Formula; Space group; Case; Method; Remark; Result; experiment
In₆Pt₄Ba; P6̄m2; -; HSE03; -; near-Fermi-level density of states (DOS, window half-width ≈ 0.4 eV) 0.313 states/eV per atom; -
Fe₂La₂O₃S₂(100); I4/mmm; 3.9 Å film; PBEsol+DMFT; -; theoretical electronic band gap 1.81 eV; -
Sc3CoIn; P63/mmc; -; HSE06; -; theoretical electronic band gap 0.00 eV; -
RhCo2Ni; P4mm; -; r2SCAN; -; "a 2.573 angstrom; c-axis length 7.028 angstrom; crystal density 9.972 g/cc; mean nearest-neighbour (NN) spacing 2.489 angstrom; minimum interatomic distance 2.458 angstrom"; -
PdV(110); P4/mmm; 9.4 Å film; HSE06; doubtful: it includes the strain energy of another functional's geometry; surface energy σ 2.33 J/m^2; -
Ga₄NiRh₂La; R3̄m; -; SG4; -; near-Fermi-level density of states (DOS, window half-width ≈ 0.4 eV) 0.481 states/eV per atom; -
ZrCaO₃; R3̄; -; rigid-ion Morse (force field); -; volume per atom 13.9 Å³ per atom; ZrCaO3 (Pm-3m): volume = 12.99 Å³/atom (diffraction)
CaSrAs₂P₄; P1; -; PBEsol; -; bulk elastic modulus 51 GPa; -